Simulation summary

compound & symmetry & case & functional & remark & result & measured \\
\hline
Al2CO & I-42d & (110) surface, 6.2 Å film & r²SCAN & - & surface energy 1.84 J/m² & - \\
Al2 Ga3 In2 P7 & R3m, No. 160 & Ge incorporated on the Al sublattice (site 1 of 2), doped with 25% germanium & HSE & - & computed gap between filled and empty levels 0.000 eV & - \\
Ag6 La5 Sr1 & - & (010)-oriented film, slab thickness ca. 8 Å, Miller indices {110} in the underlying cubic lattice, Cu substitution at the outermost Ag positions & MS-PBEl & - & work function 2.59 eV & - \\
Al6 Pt1 Sr1 & P4/mmm, No. 123 & neutral Sr self-interstitial, 32-atom cell, μ$_i$ = μ$_i$(pure element) & rVV10 & doubtful: it includes the strain energy of another functional's geometry & formation energy 2.85 eV & - \\
Au1 Nb3 & Pm$\bar{3}$n, No. 223 & Sc incorporated on the Au sublattice, sublattice concentration 1/8 & GGA-PBEsol & - & substitution energy 1.04 eV & - \\
Mo1 Si1 Ta1 (0 1 0) & Ima2, No. 46 & 9.0 Å thick & GGA-PBEsol & - & surface energy 3.18 J/m² & - \\
Hf2ZrSnS8 & C2/m & - & PET-MAD-S 1.6+D3(BJ) (machine-learned potential) & - & bulk modulus 36 GPa & - \\
TiNbRu3Al & Amm2 & - & PET-MAD-S 1.6 (machine-learned potential) & - & lowest optical phonon at the zone centre (negative if imaginary) 124.7 cm⁻¹ & - \\
Cd2 Ge1 Se4 (1 0 1) & I$\bar{4}$2m, No. 121 & 15.7 Å thick & HISS & - & ionization energy 6.81 eV & - \\
Ni4 Pd1 V1 & F$\bar{4}$3m, No. 216 & - & HSE & - & density of states within about 0.4 eV of the Fermi level 0.553 states/eV per atom & - \\
Pd2AuBi & Fm-3m & (110) surface, 9.3 Å film & HSE & doubtful & density of states within about 0.2 eV of the Fermi level 0.359 states/eV per atom & - \\
ordered MoVS$_{2.5}$Se$_{1.5}$ & Pm, No. 6 & neutral vacancy on the vanadium sublattice (next to 1 S and 5 Se), 24 atoms/cell & r2SCAN+rVV10 & doubtful: the cell, or its vacuum, may be too small for this result & density of states within about 0.4 eV of the Fermi level 0.354 states/eV per atom & - \\
Cu1 H6 Ir1 K2 & P$\bar{3}$m1, No. 164 & - & HSE & - & electron effective mass 0.69 electron masses & - \\
CuZnAs & P63mc & (11-20) surface, 6.2 Å film & r²SCAN & - & computed band gap 0.00 eV & - \\
AlB2-type vanadium diboride & - & - & r²SCAN & - & lattice constant a 2.985 Å; lattice constant c 3.014 Å; density 5.180 g/cm³; mean distance to the nearest neighbour 1.912 Å; shortest distance between two atoms 1.723 Å & a = 2.998, c = 3.056 Å (C32, V-rich), density = 5070 kg/m³ \\
ordered Hf$_{0.25}$Zr$_{0.75}$S$_2$ & R$\bar{3}$m, No. 166 & 2D slab, layer count 2 & HSE06+D3 & - & cleavage energy 0.24 J/m² & - \\
SrO (strontium monoxide) & P4$_2$/mnm, No. 136 & - & MACE-MPA-0 (machine-learned potential) & - & volume 23.8 Å³ per atom & SrO (Fm-3m): volume = 17.01 Å³/atom (diffraction) \\
As2 Cs5 Cu1 & R$\bar{3}$m, No. 166 & Ba incorporated on the Cs sublattice (14-fold site), sublattice concentration 1/20 & r²SCAN & - & net spin moment of the cell 1 μB; largest spin moment on one atom 0.109 μB & - \\
B1 C3 V2 W2 & Cm, No. 8 & - & r²SCAN & - & formation energy 0.05 eV per atom & - \\
O8 Pb3 Sr1 V2 & Amm2, No. 38 & - & HSE & - & magnetic moment 0.14 μB per atom & - \\
Bi1 F6 Ni1 & R$\bar{3}$, No. 148 & Zn incorporated on the Ni sublattice, sublattice concentration 1/4 & r²SCAN & - & lattice constant a 5.218 Å; lattice constant c 14.51 Å; mean distance from the doped site to its 6 nearest neighbours 2.011 Å; change in volume per atom -1.578 % & - \\
MgBi2O6 & P42/mnm & Zr substituting for Bi, 1 in 8 & vdW-DF2 & - & computed gap between filled and empty levels 0.000 eV & - \\
Bi1 Fe1 Sc4 (0 0 1) & C2/c, No. 15 & 10.3 Å thick & r²SCAN & - & mean distance to the nearest neighbour 2.585 Å; distance between the film's outermost nuclei 9.461 Å; shortest distance between two atoms 2.370 Å & - \\
S2 Sb2 Se1 & R$\bar{3}$m, No. 166 & P incorporated on the Se sublattice, sublattice concentration 1/7 & rev-vdW-DF2 & - & computed widest gap near the Fermi level 0.335 eV; computed gap between filled and empty levels 0.000 eV & S2 Sb2 Se1 (alloy, Pnma): band gap = 1.42 eV (film, optical transmission) \\